Calculated properties

We ran an optimally tuned hybrid with spin-orbit coupling on cubic CsPbBr$_3$ [Pm-3m] and found that its calculated band-gap energy is 1.6 eV.

When Hf$_3$AlC$_2$ MAX phase is calculated with r2SCAN, the calculated band-gap energy is 0.0 eV.

We ran HSE06 on Cs$_3$Au$_3$Sb$_2$ [Cccm] and found that its calculated band-gap energy is 1.7 eV.

We ran r²SCAN+rVV10 on Tl$_5$ScO$_4$ [P2/c] and found that its calculated band-gap energy is 1.0 eV.

We ran HSE06 on NbO2F [Amm2] and found that its calculated band-gap energy is 3.2 eV. As measured, NbO2F (alloy, Pm-3m) has a band gap of 3.1 eV (diffuse reflectance).

When LaLuO$_3$ [C2/m] is calculated with HSE06, the calculated band-gap energy is 5.3 eV. In experiments on LaLuO3 (Pnma), the optical gap is 5.6 eV (at an unstated temperature, on a single crystal).

We ran HSE06 on Cs2Sn2Se5 [I-42m] and found that its calculated band-gap energy is 2.1 eV.

When Ba$_2$AsO [I4/m] is calculated with HSE06, the calculated band-gap energy is 1.1 eV.

When HI [Cmc21] is calculated with HSE06+D3, the calculated band-gap energy is 4.2 eV.

We ran GW (G₀W₀@HSE06) on ordered InSb$_{0.25}$As$_{0.75}$ [P-43m] (start: HSE06) and found that its calculated band-gap energy is 0.2 eV.

We ran r²SCAN+rVV10 on SrMgBi$_2$ [I4/mmm] and found that its calculated band-gap energy is 0.0 eV.

When Tl$_4$CdF$_6$ [I4/mmm] is calculated with DD-RSH-CAM with spin-orbit coupling, the calculated band-gap energy is 4.5 eV.

When LaCoSi$_3$ [I4mm] is calculated with r2SCAN, the calculated band-gap energy is 0.0 eV.

We ran HSE06 on NaGa(CO3)2 [R-3] and found that its calculated band-gap energy is 5.9 eV.

We ran HSE06 on NiSnO$_2$(OH)$_2$ [Pc] and found that its calculated band-gap energy is 3.7 eV.

We ran r2SCAN on palmierite (K$_2$Pb(SO$_4$)$_2$) and found that its calculated band-gap energy is 5.1 eV.

We ran an optimally tuned hybrid with spin-orbit coupling on SrBeSi2N4 [P-62c] and found that its calculated band-gap energy is 4.9 eV.

When BaTiWO$_6$ [P6$_3$22] is calculated with HSE06, the calculated band-gap energy is 4.5 eV.

When KRhSn [P213] is calculated with r2SCAN, the calculated band-gap energy is 0.0 eV.

We ran r2SCAN on CdCoO$_3$ [Pnma] and found that its calculated band-gap energy is 0.1 eV.

When TiSbI$_3$Cl$_4$ [P6$_3$mc] is calculated with HSE06, the calculated band-gap energy is 2.4 eV.

When Mg$_2$SiO$_4$ [Cmc2$_1$] is calculated with HSE06, the calculated band-gap energy is 6.8 eV. When Mg2SiO4 (forsterite, Pnma) is measured, the band gap is 8.7 eV (300 K, normal-incidence specular reflectance).

We ran HSE06 on KAg$_2$SbS$_4$ [I-42m] and found that its calculated band-gap energy is 1.3 eV.

When Nb3Ni20B6 [Fm-3m] is calculated with r2SCAN, the calculated band-gap energy is 0.0 eV.